Calculated properties

crystal & symmetry & case & method & remark & result & experimental value \\
\hline
monoclinic ZrO$_{2}$ & - & (001) surface, 10.4 Å film & GGA-PBE & - & E$_{vac}$ − E$_{VBM}$ 7.0 eV & - \\
Al$_{2}$GaNb$_{3}$N$_{8}$ & Pm & - & SevenNet-l3i5 (machine-learned potential) & - & volume 15 Å³ per atom & - \\
CdBeSeTe & P3m1 & $\mathrm{Sb_{Te}}$ defect, 1 in 9 & r²SCAN & doubtful & net μ$_{spin}$ per cell 0.500 Bohr magnetons; highest spin magnetic moment among all atomic sites 0.060 Bohr magnetons & - \\
tetragonal WSi$_{2}$ & I4/mmm & $\mathrm{W_{Si}}^{0}$ defect, under -0.5% of biaxial strain in the (001) plane, 27-atom cell & GGA-PBEsol & doubtful & D(E) averaged from about 0.4 eV below to about 0.4 eV above E$_{F}$ 0.323 states/eV per atom & - \\
monoclinic Cu$_{2}$SnS$_{3}$ & - & - & PET-OMat-S (machine-learned potential) & - & volume 20 Å³ per atom & volume 20.11 Å³/atom (diffraction) \\
HfZr2CN2 & P-3m1 & - & GGA-PBEsol & - & D(E) averaged from about 0.4 eV below to about 0.4 eV above E$_{F}$ 0.290 states/eV per atom & - \\
Ga$_{2}$AlPSb$_{2}$ & P3m1 & $\mathrm{V_{Sb}}^{0}$ defect (next to 3 Al and 1 Ga), 24-atom cell & r²SCAN & - & avg. 1NN radial relaxation around the defect (+ outward, − inward) -0.214 angstrom; displacement d$_{max}$ of the most displaced host atom 0.404 angstrom & - \\
TaTi3Si3Ge & Pmm2 & - & r²SCAN & - & D(E) averaged from about 0.4 eV below to about 0.4 eV above E$_{F}$ 0.523 states/eV per atom & - \\
CdTiBrCl$_{5}$ & - & isolated sheet & HSE03 & - & E$_{vac}$ − E$_{CBM}$ 5.3 eV & - \\
Mo$_{4}$Se$_{7}$Te & P3m1 & $\mathrm{V_{Se}}^{0}$ defect (site 3 of 7), 36-atom cell & GFN1-xTB (tight binding) & - & calculated width of the largest electronic gap close to E$_{F}$ 0.408 eV; calculated E$_{LUMO}$ − E$_{HOMO}$ 0.408 eV & - \\
In$_{3}$GaS$_{6}$ & R3 & - & PET-OMat-S (machine-learned potential) & - & Hill shear modulus 22.49 GPa; VRH-averaged elastic modulus E 61.08 GPa; highest Γ-point phonon frequency of the simulation cell 323.9 cm⁻¹; energy of mixing ΔE$_{mix}$ (reference states: In$_{2}$S$_{3}$ and Ga$_{2}$S$_{3}$, both in space group R-3c) 9.843 meV per atom; Poisson's ratio from the Hill-averaged bulk and shear moduli 0.358; longitudinal acoustic velocity (polycrystalline average) 4.697 km s⁻¹ & - \\
HfZrGe$_{2}$O$_{8}$ & I-4m2 & - & GGA-PBE & - & reciprocal of the direction-averaged inverse hole effective mass 2.397 m_e & - \\